PBE0 predicts that GaV3O8 [Cm] has a calculated lowest direct bandgap of 3.02 eV, a ρ_calc of 4.28 g/cc and a ΔE vs. competing phases of 30 meV atom⁻¹. DFT-HSE06 gives CaMg2P2 [P-3m1] a calculated lowest direct bandgap of 3.19 eV. DFT-HSE06 predicts that CdIn4Sb4S [Imm2] has a calculated lowest direct bandgap of 0.32 eV and a calculated band gap including spin-orbit coupling of 0.18 eV. DFT-HSE06 gives Cs2AgAlF6 [Fm-3m] a calculated lowest direct bandgap of 5.70 eV and a calculated band gap including spin-orbit coupling of 5.62 eV. DFT-HSE06 predicts that HgZnSeS [R3m] has a calculated lowest direct bandgap of 1.23 eV. DFT-HSE06 predicts that SrEr2S4 [Pnma] (remark: 4f levels left out) has a calculated lowest direct bandgap of 2.72 eV. In the lab, it shows a band gap of 3.54 eV (orthorhombic). DFT-HSE06 predicts that Sr3Sc4O9 [R3] has a calculated lowest direct bandgap of 5.17 eV, a ρ_calc of 4.46 g/cc and a ΔE vs. competing phases of 37 meV atom⁻¹. DFT-HSE06 predicts that 4H-SiC [P6_3mc] has a calculated lowest direct bandgap of 4.37 eV. As measured, SiC (cubic, F-43m) has a smallest direct gap of 6.0 eV (300 K). DFT-HSE06 predicts that Li3N [P6/mmm] has a calculated lowest direct bandgap of 2.22 eV. DFT-HSE06 predicts that Ca2PbSnTe4 [P4/mmm] has a calculated lowest direct bandgap of 0.78 eV, a ρ_calc of 5.76 g/cc and a ΔE vs. competing phases of 6 meV atom⁻¹. DFT-HSE06 predicts that AsSe2 [C2] has a calculated lowest direct bandgap of 1.89 eV and a calculated band gap including spin-orbit coupling of 1.73 eV. DFT-HSE06 gives Ba3Mn2O8 [R-3m] a calculated lowest direct bandgap of 3.74 eV, a ρ_calc of 5.32 g/cc and a ΔE vs. competing phases of 4 meV atom⁻¹. In the lab, it shows a density of 5.25 g/cm³. DFT-HSE06 gives K2Sr(SO4)2 [R-3m] a calculated lowest direct bandgap of 7.92 eV. DFT-HSE06 gives Al2CTe [I-42d] a calculated lowest direct bandgap of 1.40 eV. DFT-HSE06 gives ordered TlTe0.5S1.5 [Pnma] a calculated lowest direct bandgap of 1.91 eV. Experimentally, TlTe0.5S1.5 (Pnma) has a smallest direct gap of 1.61 eV (UV/Vis/NIR absorption). DFT-HSE06 predicts that PbAc2I2 [R-3m] has a calculated lowest direct bandgap of 0.88 eV and a calculated band gap including spin-orbit coupling of 0.38 eV.